NiSc2O [R3m] | PBEsol+DMFT | largest long-lived d-shell local moment in the paramagnetic state: 0.072 μ_B | largest instantaneous d-electron local moment: 1.018 μ_B | quasiparticle mass renormalization: 1.112
LaPtPdIn [R3m] | PET-OMat-S (machine-learned potential) (remark: without LO-TO splitting) | highest phonon wavenumber at q = 0 (without LO–TO splitting): 164 cm⁻¹
Ba2CdWO6 [I4/m] | PBEsol | CBM effective mass: 1.92 m₀
CaPdLiZn [R3m] | PBEsol | DOS near E_F (about ±0.2 eV): 0.458 states/eV per atom | mean Fermi speed: 6.205 10⁵ m/s | isotropic shear modulus μ (Hill approximation): 17.65 GPa | Hill-averaged Young's modulus: 46.61 GPa | C11: 95.57 GPa | C12: 54.00 GPa
HfPd2Cu [I4/mmm] | HISS+SOC | DOS near E_F (about ±0.2 eV): 0.308 states/eV per atom | mean Fermi speed: 6.613 10⁵ m/s
Au3BiS4 [I-42m] | r2SCAN (remark: doubtful: two programs disagree under PBEsol) | unit-cell parameter c: 11.48 Å
stishovite (SiO2) [P42/mnm] | PBEsol | volume per atom: 7.9 Å³/atom; vs measured: volume = 7.75 Å³/atom (diffraction)
Nd2Ru2GeSi [P4mm], under 4 GPa pressure | HSE06 | magnetic moment per atom: 1.18 μB per atom
BaCaAg4S4 [C2/m] | r2SCAN (remark: doubtful) | average ε_∞: 6.476 | orientationally averaged refractive index in the long-wavelength limit: 2.545
Li3NbO4 [I-42m] | GAM | C33: 80.89 GPa | C44: 46.42 GPa | Poisson's ratio (Hill): 0.259 | speed of sound (longitudinal, polycrystalline): 5.706 km s⁻¹ | transverse sound velocity v_t of the polycrystalline aggregate: 3.256 km s⁻¹ | θ_D from elastic constants: 471.6 K
CaBO3 [P1] | LAK (remark: doubtful) | harmonic average of the effective mass of holes over crystal directions: 2.780 m₀
Ag2BiAsO6 [C2], ε_[100] = +2.4%, uniaxial | r2SCAN | volume per atom: 13.8 Å³/atom
Ag2TiCrS4 [P2/m], at the lattice parameters of Na2TiCrS4 | SCAN | magnetic moment per atom: 0.50 μB per atom
Ag2ZnSiSe4 [Pmn21] | LDA | harmonic average of the effective mass of holes over crystal directions: 0.515 m₀
BaHfPb2O6 [P4mm] | PBEsol0 | volume per atom: 14.5 Å³/atom
WPt2Cu [P4/mmm] | PBEsol | volume per atom: 14.2 Å³/atom
WVSiGe3 [Amm2] | r2SCAN | intrinsic resistivity at 300 K: 17.9 μΩ cm
Li2Sn2BrCl5 [P1] | PBEsol (remark: doubtful) | harmonic average of the effective mass of holes over crystal directions: 2.619 m₀
SrZrO3 [R-3c] | r2SCAN | lowest q = 0 optical phonon frequency ν_opt (minus sign if imaginary): -39.94 cm⁻¹ | average ε_∞: 4.239 | orientationally averaged refractive index in the long-wavelength limit: 2.059 | birefringence Δn (n_e − n_o): -0.029
Co2PdAl3 [P-3m1] | LDA | DOS near E_F (about ±0.4 eV): 0.602 states/eV per atom | largest local magnetic moment (spin contribution): 0.000 μ_B
TaRhRu [P63/mmc] | PET-OMat-S (machine-learned potential) | lowest q = 0 optical phonon frequency ν_opt (minus sign if imaginary): 17.11 cm⁻¹
Ta2W [I4/mmm] | r2SCAN (remark: without LO-TO splitting) | highest phonon wavenumber at q = 0 (without LO–TO splitting): 175 cm⁻¹
SrAuSn2Si [I4mm] | MS1 | theoretical energy band gap: 0.00 eV
TaRhNiMn [I-4m2] | PBEsol (remark: not the ground state) | speed of sound (longitudinal, polycrystalline): 5.096 km s⁻¹ | transverse sound velocity v_t of the polycrystalline aggregate: 2.625 km s⁻¹ | θ_D from elastic constants: 370.0 K